| Crystal | Symmetry | Case | Method | Remark | Result | experiment |
|---|---|---|---|---|---|---|
| Nb3Ir | Pm-3n | - | GGA-PBEsol | - | electron-phonon coupling constant λ 0.667; conduction-electron mean free path at 300 K 3.868 nm | - |
| CsN2 | I4/mmm | - | GGA-PBEsol | - | DOS near E_F (about ±0.2 eV) 0.624 states/eV per atom; average Fermi velocity 3.822 10⁵ m/s; free-carrier plasma energy averaged over all directions 3.487 eV; ω_p (basal plane) 2.991 eV; ω_p ∥ c 4.312 eV; direction-averaged resistivity scaling figure of merit (ρ_0λ) 18.19 10⁻¹⁶ Ω m² | - |
| AgAl | I4_1/amd | - | GGA-PBEsol | - | V/N 16.2 Å3/atom | AgAl (R-3m): volume = 17.18 Å³/atom (diffraction) |
| epsilon-zirconium dihydride | I4/mmm | - | PW91 | - | DOS near E_F (about ±0.2 eV) 0.223 states/eV per atom; average Fermi velocity 4.122 10⁵ m/s | - |
| cubic NiP2 | Pa-3 | - | GGA-PBEsol | - | V/N 13.1 Å3/atom | NiP2 (C2/c): volume = 14.59 Å³/atom (diffraction) |
| NaCl-type potassium hydride | - | keeping the RbH lattice | rSCAN | doubtful | directional harmonic mean hole mass ⟨1/m_h*⟩⁻¹ 1.621 m₀ | - |
| NaTlO2 | R-3m | at 1.5 GPa | GGA-PBEsol | - | directional harmonic mean hole mass ⟨1/m_h*⟩⁻¹ 1.089 m₀ | - |
| BaSe3 | P-421m | - | SCAN | - | V/N 29.0 Å3/atom | volume = 28.15 Å³/atom (diffraction) |
| yttrium thiophosphate | I-4 | keeping the InPS4 lattice | GGA-PBEsol | - | mean nearest-neighbour (NN) spacing 2.145 angstrom; average nearest-neighbor distance at the 4-coordinate Y site 2.639 angstrom | - |
| zinc-blende GaAs | F-43m | -3% biaxial strain in the (111) plane | GGA-PBEsol | - | wavenumber of the lowest-lying optical phonon at the Brillouin zone centre (negative if imaginary) 276.7 cm^-1; orientation-averaged phonon thermal conductivity at 300 K 38.99 W/mK; lattice thermal conductivity perpendicular to the c axis at 300 K 38.77 W/mK; lattice thermal conductivity in the c direction at 300 K 39.42 W/mK; orientation-averaged phonon thermal conductivity at 300 K for isotopically pure material 40.01 W/mK | unstrained GaAs (F-43m): thermal conductivity = 0.46 W/(cm K) (300 K), thermal conductivity = 0.46 W/(cm K) (high resistivity) |
| NaInS2 | R-3m | - | PET-OMAD-S (machine-learned potential) | - | K_0 48 GPa | - |
| hexagonal niobium diboride | - | - | GGA-PBE | - | V/N 9.2 Å3/atom | - |
| TiZr3N4 | I4/mmm | - | GGA-PBE | - | DOS near E_F (about ±0.2 eV) 0.387 states/eV per atom | - |
| ZnHgSe2 | P3m1 | - | Stillinger-Weber (force field) | - | V/N 25.3 Å3/atom | - |
| gold | - | -1% equibiaxial strain in (001) | GGA-PBEsol | - | phonon-limited basal-plane resistivity at 300 K 2.357 micro-ohm cm; phonon-limited resistivity along the c axis at 300 K 2.407 micro-ohm cm; electron-phonon coupling constant λ 0.164; conduction-electron mean free path at 300 K 36.60 nm | unstrained Au (Fm-3m): resistivity = 2.4 μΩ cm (bulk value), electron–phonon coupling constant = 0.13 (femtosecond pump-probe reflectivity); unstrained Au (fcc, Fm-3m): resistivity = 2.2 μΩ cm (300 K) |
| w-boron nitride | P6_3mc | - | rev-vdW-DF2 | without LO-TO splitting | highest Γ-point phonon frequency 1116 cm^-1 | BN (hexagonal layered (h-BN), P63/mmc): highest zone-centre phonon = 1365 cm⁻¹ (powder, Raman spectroscopy) |
| WMoSi | F-43m | - | PET-OMat-S (machine-learned potential) | - | wavenumber of the lowest-lying optical phonon at the Brillouin zone centre (negative if imaginary) 179.3 cm^-1 | - |
| NbV | Pm-3m | - | BLYP | - | DOS near E_F (about ±0.4 eV) 1.661 states/eV per atom; mixing energy relative to V and Nb in the Im-3m structure 50.93 meV per atom | - |
| K8Te3Se | Pm-3m | - | WC | doubtful: it includes the strain energy of another functional's geometry | formation energy referenced to the Fm-3m phases of K2Te and K2Se 5.606 meV per atom | - |
| ZnAl2O4 spinel | Fd-3m | - | PW91 | - | computed minimum vertical band gap 4.096 eV | - |
| alpha′-Ag3In | Pm-3m | -0.5% equibiaxial strain in (001) | r²SCAN | doubtful: the k-mesh, or the interpolation on it, may be too coarse | wavenumber of the lowest-lying optical phonon at the Brillouin zone centre (negative if imaginary) 86.24 cm^-1 | - |
| PdZn | P4/mmm | keeping the NiZn lattice | GGA-PBEsol | - | K_0 387 GPa | - |
| antifluorite lithium selenide | Fm-3m | - | r²SCAN | - | V/N 17.9 Å3/atom | volume = 18.05 Å³/atom (diffraction) |
| MgCdSe2 | R3m | - | GGA-PBE | - | V/N 28.3 Å3/atom | - |
| molybdenum phosphide | P-6m2 | uniaxially strained by +0.8% along [0001] | AM05 | - | DOS near E_F (about ±0.2 eV) 0.373 states/eV per atom; average Fermi velocity 6.440 10⁵ m/s; free-carrier plasma energy averaged over all directions 5.626 eV; ω_p (basal plane) 5.304 eV; ω_p ∥ c 6.220 eV; direction-averaged resistivity scaling figure of merit (ρ_0λ) 10.95 10⁻¹⁶ Ω m² | - |
| half-Heusler lithium zinc phosphide | - | uniaxially strained by -1% along [001] | rev-vdW-DF2 | - | V/N 15.7 Å3/atom | unstrained LiZnP (F-43m): volume = 16.08 Å³/atom (diffraction) |
| α-scandium | - | at 1.5 GPa | GGA-PBEsol | - | electron-phonon resistivity at 300 K 40.5 micro-ohm cm | Sc (P63/mmc) at ambient pressure: resistivity = 56 μΩ cm (290 to 300 K) |
| YGa2 | P6/mmm | +3.6% equibiaxial strain in (0001) | r²SCAN | - | basal-plane ρλ 15.67 10⁻¹⁶ Ω m²; ρλ along the c-axis 11.02 10⁻¹⁶ Ω m² | - |
| NbZrTi2N4 | P4/mmm | - | r²SCAN | - | DOS near E_F (about ±0.2 eV) 0.393 states/eV per atom | - |
| Li2CaPbO4 | I-42m | - | GGA-PBEsol | - | D_calc 5.506 g/cc; mean nearest-neighbour (NN) spacing 2.038 angstrom; cell length a 5.339 angstrom; cell length c 6.882 angstrom; average nearest-neighbor distance at the 4-coordinate Pb site 2.084 angstrom | - |
| AlGaN2 | R-3m | - | GGA-PBEsol | doubtful | directional harmonic mean hole mass ⟨1/m_h*⟩⁻¹ 0.895 m₀ | - |
| NaN3 | R-3m | -0.8% biaxial strain in the (0001) plane | r²SCAN | - | V/N 14.0 Å3/atom | - |